Calculated properties

Formula, Space group, Case, experiment, Functional, Remark, Result
NiAl7, Fm-3m, "neutral Ni-site vacancy (V_Ni), 64-atom cell, Al-rich growth conditions", -, BEEF-vdW, -, defect formation enthalpy ΔH_f 0.62 eV
Hf3TiS8, P2, "Hf-site Bi (Bi_Hf) (site 2 of 3), 1/6 substitution", -, rSCAN, doubtful: it includes the strain energy of another functional's geometry, energy of substitution 5.18 eV
CdInPS, R3m, -, -, PET-OMat-S+D3(BJ) (machine-learned potential), -, E_form -0.43 eV/atom
Ti8Ni2CuAg, I4/mmm, -, -, vdW-DF-cx, doubtful: it includes the strain energy of another functional's geometry, E_form -0.20 eV/atom
Sr2NiRu3Ge4, C222, -, -, MACE-MPA-0 (machine-learned potential), -, Debye temperature derived from elastic moduli 311.0 K
diindium trisulfide (In2S3), Fddd, "(010) facet, 5.4 Å slab", "bulk In2S3 (I41/amd): band gap = 2.12 eV (powder, optical characterisation)", HSE06, -, calculated bandgap 3.28 eV
ReMo2WB8, Pm, -, -, PBEsol, -, mean density of states in a window of roughly ±0.4 eV centred on E_F 0.255 states/eV per atom; alloy formation enthalpy from the R3m parent compounds MoWB4 and ReMoB4 -5.926 meV atom⁻¹
InGaGe2Te6, P312, -, -, r²SCAN+D3(BJ)-ATM, -, average volume per atom 31.2 Å³/atom
In3GaTe2Se2, Pm, -, -, MVS, -, direction-averaged hole mass m_h (harmonic mean) 0.412 m0
InAl3As4, P3m1, "(11-20) surface, 4.1 Å film", -, HSE06, -, CBM depth below vacuum 3.42 eV
ZrNbMoN3, P-3m1, -, -, HSE06, -, mean density of states in a window of roughly ±0.4 eV centred on E_F 0.318 states/eV per atom
MgSc2Au4In, R-3m, "(11-20) facet, 7.0 Å slab", -, AM05, doubtful: it includes the strain energy of another functional's geometry, surface energy 1.27 J/m2
SrTeO4, I41/a, "neutral Sr vacancy, 24-atom cell", -, r2SCAN, -, net magnetic moment of the simulation cell (spin only) 2 μ_B; largest local magnetic moment (spin contribution) 0.436 μ_B
W3MoSe8, P-6m2, "Se-site Te (Te_Se) (site 4 of 4), 1/24 substitution", -, HSE06+D3(BJ), doubtful: it includes the strain energy of another functional's geometry, energy of substitution 0.89 eV
Hf4Se, I-42d, "(100) facet, 4.1 Å slab", -, optB88-vdW, -, work function Φ 2.82 eV
In6Al2Sb5PAs2, Imm2, -, -, PET-OMAD-S+D3(BJ) (machine-learned potential), -, bulk elastic modulus 53 GPa
Hf2Ta2SSe7, P3m1, "Ta-site Nb (Nb_Ta) (next to 3 S and 3 Se), 1/6 substitution", -, r2SCAN, -, mean density of states in a window of roughly ±0.4 eV centred on E_F 0.348 states/eV per atom
ZrS2Br2, -, "neutral S-on-Br antisite defect (S_Br) in a sheet, 30-site supercell", -, r²SCAN+D3(BJ)-ATM, -, net magnetic moment of the simulation cell (spin only) 1 μ_B; largest local magnetic moment (spin contribution) 0.175 μ_B
SrPS4, P-1, "(010) surface, 12.7 Å film", -, PET-MAD-S 1.6 (machine-learned potential), -, surface energy 0.18 J/m2
Pd2Au2Bi, -, "slab model of the (100) surface, around 14 Å in thickness, indices relative to the ordered structure's axes, outermost Au exchanged for Pt", -, PBEsol, "doubtful: the cells may differ in a second way, such as a distortion that only some of them made, so their differences needn't come from the stated change", mean density of states in a window of roughly ±0.2 eV centred on E_F 0.580 states/eV per atom
BaZnO2, Pna21, "(100) surface, 6.3 Å film", -, LDA, doubtful: it includes the strain energy of another functional's geometry, surface energy 0.63 J/m2
BaAgSi, P63/mmc, "(11-20) facet, 10.9 Å slab", -, HSE06, doubtful: it includes the strain energy of another functional's geometry, surface energy 0.74 J/m2
Cs2Cu2ZrTe4, C222, "Lu substituting for Zr, 1 in 4", -, BEEF-vdW, doubtful: it includes the strain energy of another functional's geometry, energy of substitution 0.31 eV
Y2RuNi, P4/mmm, "Y-site Ta (Ta_Y), 1/16 substitution", -, PBEsol, -, energy of substitution 0.13 eV
In2SeS, Pmn21, "isolated sheet, 3 ML", -, r²SCAN+D3(BJ)-ATM+SOC, -, calculated bandgap 1.43 eV
Mg2FeTaO6, R3, "neutral O-site vacancy (V_O) (site 1 of 2), 40-site supercell", -, r²SCAN+rVV10, not the ground state, calculated max. energy gap near E_F 0.851 eV; calculated E_gap (HOMO-LUMO) 0.000 eV
K2HOCl, P21/m, -, -, HISS, -, electron band mass 0.48 m0
Bi2Ge3O9, P63/m, "Zn substituting for Bi, 1 in 4", -, PBEsol, "doubtful: the moment doesn't fit the electron count, so bands are partly filled on this k-mesh", net magnetic moment of the simulation cell (spin only) 0.777 μ_B; largest local magnetic moment (spin contribution) 0.088 μ_B
Mg3CdSe4, P-43m, "neutral Se-site vacancy (V_Se), 32-atom supercell, referenced to the pure elements", -, PBEsol, -, defect formation enthalpy ΔH_f 3.39 eV
TaNb7P8, Cmm2, "neutral Nb-site vacancy (V_Nb) (site 1 of 4), 32-site supercell", -, r2SCAN, -, average outward breathing displacement of the defect's nearest neighbours -0.003 Å; maximum atomic displacement in the host lattice 0.052 Å
Ir3Pt, I4/mmm, "(100) surface, 5.8 Å film", -, PBEsol, -, surface energy 2.98 J/m2
KSrSb, P63/mmc, -, -, r2SCAN, -, calculated bandgap 0.95 eV